## La3ZnN, (11-20) film, about 11 Å thick (on the ordered crystal's own axes), with Lu for the outermost La
HSE06 results
calculated energy gap: 0.00 eV

## Hf3Ge2 [P4/mbm], Pd substituting for Ge, 1 in 12
r2SCAN results
density of electronic states g(E) within roughly 0.4 eV on either side of the Fermi level: 0.656 states/eV per atom

## monoclinic LaSe2 [C2/m, monoclinic], S_Se center (next to 4 La and 1 Se), on 1 of 16 sublattice sites
HSE06 results
calculated largest E_g near the Fermi energy: 2.033 eV
calculated energy gap between occupied and unoccupied states: 2.033 eV
measured: LaSe2 (P21/c): band gap 1.06 eV (film, optical transmission)

## rhombohedral Si6C [R3m, rhombohedral], S_C center (site 1 of 2), on 1 of 8 sublattice sites
GFN1-xTB (tight binding) results
density of electronic states g(E) within roughly 0.4 eV on either side of the Fermi level: 0.072 states/eV per atom